Computed values

CaLaAuSi3 [Amm2, No. 38], biaxially strained by -0.75% in the (001) plane; CHGNet 0.3.0 (machine-learned potential); mean atomic volume: 22 Å3/atom
SrSc2HfO6 [Pmc21, No. 26]; GGA-PBEsol; density: 6.269 g/cm³; mean NN distance: 2.093 Å; cell parameter a: 8.074 Å; unit-cell edge length b: 5.317 Å; unit-cell edge length c: 5.578 Å; avg. NN distance at the Hf site (6 neighbors): 2.194 Å
La2YAl3O9 [Cmmm, No. 65]; r²SCAN; CBM effective mass: 0.53 m_e
SnSi2 [Imm2, No. 44]; GFN1-xTB (tight binding); mean atomic volume: 25 Å3/atom
Hf4CN3 [Pm-3m, No. 221], biaxially strained by -1% in the (001) plane; PET-MAD-S 1.6 (machine-learned potential); E_strain: 4.828 meV per atom; average in-plane stress (tensile positive): -6.674 GPa
ZrMnGe [Pnma]; GGA-PBE; maximum spin magnetic moment on a single atom: 2.760 μ_B
ordered Mg0.5Cd0.5S0.5Se0.5 [P3m1, No. 156], ε_[11-20] = +1.2%, uniaxial; GGA-PBEsol; mh* (harmonic average over directions): 0.476 m_e; E_strain: 0.460 meV per atom; applied uniaxial stress (σ > 0 for tension): 0.531 GPa
GeP2Se4 [I-4m2, No. 119]; MACE-MPA-0 (machine-learned potential); mean atomic volume: 22 Å3/atom
NaGaS2 [P-6m2, No. 187]; PBE+D3(BJ); density: 2.719 g/cm³; mean NN distance: 2.466 Å; cell parameter a: 3.654 Å; unit-cell edge length c: 16.56 Å; avg. NN distance at the Na site (4 neighbors): 2.791 Å
demicheleite-(Cl) (BiSCl) [Pnma, No. 62]; r2SCAN+D3(BJ); CBM effective mass: 0.66 m_e
Cu2MnInF7 [Imma]; r²SCAN; maximum spin magnetic moment on a single atom: 4.600 μ_B
Nb6AsP5 [Imm2, No. 44], +2.4% uniaxial deformation along [010], cell otherwise fixed; GGA-PBEsol; density of states N(E) averaged over approximately EF ± 0.4 eV: 0.272 states/eV per atom; E_strain: 8.853 meV per atom; applied uniaxial stress (σ > 0 for tension): 7.694 GPa
HgZnS2 [P2], +2.4% uniaxial strain along [001]; GGA-PBEsol; cell parameter a: 6.755 Å; unit-cell edge length b: 3.856 Å; unit-cell edge length c: 9.170 Å; density: 6.884 g/cm³; mean NN distance: 2.383 Å; shortest center-to-vertex distance in the S coordination polyhedron: 2.294 Å
BaGa2B2 [I4/mmm]; GGA-PBEsol; theoretical band-gap energy: 0.0 eV
Pd4Se3S5 [R3], +1.6% biaxial strain in the (0001) plane, other dimensions held; GGA-PBEsol; theoretical band-gap energy: 0.0 eV
ZnTe [F-43m], -0.8% biaxial strain in the (001) plane; PET-OMAD-S (machine-learned potential); mean atomic volume: 28 Å3/atom [experimental value: unstrained ZnTe (F-43m): volume = 28.08 Å³/atom (diffraction)]
InAuO [Cmme, No. 67], under 3 GPa; PBE+D3(BJ); density of states N(E) averaged over approximately EF ± 0.2 eV: 0.083 states/eV per atom
Sc2O2Te [I4/mmm, No. 139]; HSE; theoretical smallest direct gap: 2.492 eV
W2SiN [P4/mmm]; GGA-PBEsol; mean atomic volume: 13 Å3/atom
GeBi2S2Te2, 2D form, +1.5% in-plane biaxial strain; MACE-MPA-0 (machine-learned potential); E_strain: 2.647 meV per atom; mean in-plane 2D stress (positive = tensile): 1.262 N/m
Fe5TiO8 [R-3m]; GGA-PBE (remark: not the ground state); density: 4.876 g/cm³; mean NN distance: 1.975 Å; cell parameter a: 6.006 Å; unit-cell edge length c: 14.88 Å; avg. NN distance at the Ti site (6 neighbors): 2.002 Å
θ-Al2O3 [C2/m], +4.5% biaxial strain in the (001) plane; GGA-PBE; cell parameter a: 12.46 Å; unit-cell edge length b: 3.074 Å; unit-cell edge length c: 5.585 Å; density: 3.273 g/cm³; mean NN distance: 1.824 Å; shortest center-to-vertex distance in the O coordination polyhedron: 1.775 Å [experimental value: Al2O3 (C2/m): a = 11.854, b = 2.904, c = 5.622 Å (neutron powder diffraction, on the paper's own axes); unstrained Al2O3 (θ, C2/m): density = 3600 kg/m³ (approximate value)]
TaWS4 [P-6m2, No. 187], biaxially strained by -0.5% in the (0001) plane; optB88-vdW; mean atomic volume: 19 Å3/atom
TiO2 [P3221, No. 154]; PET-OMAD-S (machine-learned potential); mean atomic volume: 20 Å3/atom [experimental value: TiO2 (P42/mnm): volume = 10.39 Å³/atom (300 K, diffraction)]